Hf₅C₄N (space group R3̄m, no. 166); r2SCAN meta-GGA; near-Fermi-level density of states (DOS, window half-width ≈ 0.2 eV): 0.137 states/eV per atom
Tl₄Bi₃Sb (space group I4/mmm, no. 139); DFT (PBEsol) (remark: without LO-TO splitting); highest Γ-point phonon frequency: 81 1/cm
BaAg₂SiO₃Se (space group Cmm2, no. 35), +2% biaxial strain in the (100) plane; PET-MAD-S 1.6 (machine-learned potential); mean atomic volume: 18.3 Å3/atom
W₃Se₅Te (space group Cm, no. 8); rev-vdW-DF2; D_calc: 9.186 g/cm^3; mean nearest-neighbor separation: 2.565 Å; a: 13.51 Å; cell length b: 3.345 Å; lattice constant c: 10.23 Å; lattice angle β of the conventional cell: 122.9 deg
octafluoronaphthalene (C₁₀F₈); PET-OMat-S+D3(BJ) (machine-learned potential); mean atomic volume: 13.1 Å3/atom; vs observed: volume 11.76 Å³/atom (100 K, diffraction)
Ti₃Ta₂NbGe₄ (space group Amm2, no. 38), +2% biaxial strain in the (001) plane, other dimensions held; DFT (PBEsol); near-Fermi-level density of states (DOS, window half-width ≈ 0.2 eV): 0.377 states/eV per atom; E_strain: 13.82 meV atom⁻¹; avg. in-plane stress (+ = tension): 7.155 GPa
PtCu3 (space group Pmm2), -2% uniaxial strain along [010]; DFT (PBEsol); reflectivity at 589 nm: 64.74 %; refractive index at 589 nm: 2.308; extinction coefficient at 589 nm: 3.904; extinction coefficient at 193 nm: 1.680
UNi₅ (space group F4̄3m, no. 216), +4.5% biaxial strain in the (111) plane; r2SCAN+SOC; E_strain: 47.43 meV atom⁻¹; avg. in-plane stress (+ = tension): 12.57 GPa
MgTl₂SiTeSe₃ (space group Cm, no. 8); DFT (PBEsol); a: 6.596 Å; cell length b: 11.57 Å; lattice constant c: 6.426 Å; D_calc: 6.394 g/cm^3; mean nearest-neighbor separation: 2.598 Å; lattice angle β of the conventional cell: 119.0 deg
InGaMgSe₄ (space group R3m, no. 160); SCAN+rVV10; heat of formation: -0.76 eV/atom
hcp Pd; DFT (PBEsol); near-Fermi-level density of states (DOS, window half-width ≈ 0.2 eV): 2.427 states/eV per atom; mean Fermi speed: 2.492 10⁵ m/s
ordered Mg₄Ag₃Al₀.₅Ga₀.₅ (space group I4/mmm, no. 139); r2SCAN meta-GGA; mean atomic volume: 18.2 Å3/atom
MgCdCoAs₂O₈ (space group P1, no. 1), +1.6% biaxial strain in the (001) plane; r2SCANh; maximum site-projected spin moment: 2.737 μ_B
NaIrF₆ (space group R3̄m, no. 166); DFT (PBEsol); magnetization M: 0.25 Bohr magnetons per atom
gillespite-type SrCrSi₄O₁₀; HSE06 hybrid DFT; bulk modulus B: 95 GPa
Lu4PdPtAl2 (space group Pmm2); PET-OMat-S (machine-learned potential); bulk modulus B: 79 GPa